According to MS2, full-Heusler Ru2TiSn has an a-axis lattice constant of 6.222 Å.
At the PBE0 level, K2Si4O9 in P63/m shows a calculated band gap of 7.35 eV.
According to r2SCAN+rVV10, Ba4Ru3O10 in Cmce has a rigidity modulus μ of the isotropic aggregate of 51.7 GPa, an orientation-averaged Young's modulus of 135 GPa, a ν (polycrystalline) of 0.303, a C11 of 193 GPa, a C12 of 79.2 GPa and a C13 of 72.6 GPa.
According to SCAN, pyrochlore neodymium zirconium oxide has an a-axis lattice constant of 10.690 Å. Experimentally, Nd2Zr2O7 (Fd-3m) has a = 10.661 Å (pyrochlore).
At the PBE+D3 level, cobalt triphosphide skutterudite shows a rigidity modulus μ of the isotropic aggregate of 123 GPa, an orientation-averaged Young's modulus of 295 GPa, a ν (polycrystalline) of 0.199, a C11 of 339 GPa, a C12 of 74.8 GPa and a C13 of 74.8 GPa.
According to PBE0, L21 Ru2MnGa has an a-axis lattice constant of 5.979 Å. Measurements on it find a = 5.992 Å (L21, 298 K).
According to vdW-DF-cx, kalininite (zinc thiochromite) has a spin contribution to the Cr magnetic moment of 2.58 μB.
At the BLYP level, ZrSnS3 in Pnma (remark: it relaxed far from the starting structure) shows an E_form of -1.19 eV per atom.
At the PBE+U level, NiNb2O6 in Pbcn shows a V/N of 11.6 Å3/atom. Experimentally, NiNb2O6 (Pbcn) has a volume of 11.16 Å³/atom (diffraction).
According to AM05, Ba2HgS5 in Pnma has a V/N of 27.4 Å3/atom. Experiment gives it a volume of 27.67 Å³/atom (293 K, diffraction).
According to HISS, CsErZnSe3 in Cmcm (cell and ions relaxed in r2SCAN+rVV10) (remark: 4f levels left out) has a calculated lowest direct bandgap of 3.51 eV. Experimentally, it has an optical gap of 2.56 eV (for the face normal to the 10.9 Å axis, at an unstated temperature, by optical absorption, on a single crystal).
According to BLYP, ThRh3 in Pm-3m has a V/N of 18.7 Å3/atom. In experiments on it, the volume is 17.73 Å³/atom (diffraction).
According to PBE+D3, α-disodium molybdate (remark: of the electrons alone, at long wavelengths) has an index of refraction (n) of 1.71 and a birefringence of 0.000. When it is measured, the refractive index is 1.714 (powder, at 589 nm, grain immersion).
At the PBE+D3 level, cubanite (CuFe2S3) in Pnma (remark: D3 may have made this false; in its own antiferromagnetic order) shows a magnetization M of 0.00 μ_B/atom.
According to PET-OMat (a learned potential that was trained on PBE), at its own relaxed structure and not DFT's, L12 LaPd3 has an E_form of -0.81 eV per atom.
According to LAK, perovskite YTiO3 in Pnma has an E_form of -3.52 eV per atom.
At the PBEsol+U level, hübnerite (manganese tungsten oxide) (remark: on the crystal relaxed again in that, with a U of 3.9 eV on Mn and 6.2 eV on W) shows an εs of 16.2. When MnWO4 (P2/c) is measured, the static permittivity is 14.3 (298 K, component 22, at 5 to 500 kHz).
At the PBEsol-1/2 level, pyrite-type SiP2 in Pa-3 (on the r2SCAN structure) shows a calculated band gap of 0.00 eV. As measured, SiP2 (Pnma) has an optical gap of 2.06 eV (5.5 K, A-exciton photoluminescence).
According to DFT-LDA, zircon-type ytterbium vanadate has a magnetization M of 0.17 μ_B/atom.
At the r2SCAN+D4, under hydrostatic pressure level, iron(III) oxychloride (FeOCl) in Pmmn shows a bulk elastic modulus of 27 GPa. Experimentally, it has a bulk modulus of 45 GPa (FeOCl type, 6 K, XRD equation of state).
According to revPBE, dipotassium tetraborate (K2B4O7) in P-1 has an a-axis lattice constant of 6.651 Å, a b of 9.973 Å, a cell parameter along the c axis of 10.665 Å, an interaxial angle alpha of 89.01 °, a unit cell parameter beta of 77.30 ° and a lattice angle γ of 78.96 °.
At the HSE06+D3 level, K3Cu3Th2S7 in Cmcm shows a calculated band gap of 2.36 eV. As measured, K3Cu3Th2S7 (Cmcm) has an optical gap of 2.49 eV (at an unstated temperature, by optical spectroscopy).
According to HSE06+D3, Nb3Se5Cl7 in P21/m has an E_form of -1.12 eV per atom.
According to GGA-PBEsol, Li2EuGeS4 in I-42m has a spin contribution to the Eu magnetic moment of 6.78 μB.
At the GGA-PBE level, gold (Au) in Fm-3m shows a longitudinal sound speed cl of 3.01 km s⁻¹, a transverse acoustic velocity of 1.01 km s⁻¹ and a Debye temp. of 130 K. When Au (Fm-3m) is measured, the longitudinal speed of sound is 3.24 km/s (approximate), the transverse speed of sound is 1.2 km/s (approximate) and the Debye temperature is 170 K (fcc).
At the r2SCAN+U, with HSE06's ε∞ level, Bi3FeMo2O12 in C2/c shows an εs of 26.3.
At the GGA-PBEsol level, hcp Ho in P63/mmc (remark: 4f moments left out) shows a magnetization M of 0.00 μ_B/atom. Measurements on Ho (P63/mmc) find a saturation moment per atom of 10.34 μB (hcp, 0 K).
At the PET-MAD (a learned potential that was trained on r2SCAN), at its own relaxed structure and not DFT's level, Ta5Ge3 in I4/mcm shows an E_form of -0.41 eV per atom.
According to B3LYP, B20 RuGe in P213 has a calculated lowest direct bandgap of 1.02 eV. Experiment gives it a band gap of 0.15 eV (B20 cubic, ceramic, electrical resistivity).
At the rVV10 level, dimorphite (tetraarsenic trisulfide) shows a rigidity modulus μ of the isotropic aggregate of 6.12 GPa, an orientation-averaged Young's modulus of 16.1 GPa, a ν (polycrystalline) of 0.315, a C11 of 23.0 GPa, a C12 of 11.4 GPa and a C13 of 11.6 GPa.
According to revTPSS, cubic GaV4Se8 has a spin contribution to the V magnetic moment of 1.17 μB.
According to r2SCAN+rVV10, CdCl2-type nickelous iodide has a cohesive energy per atom of 2.94 eV per atom. Experiment gives it a cohesive energy of 2.48 eV per atom (heats of formation).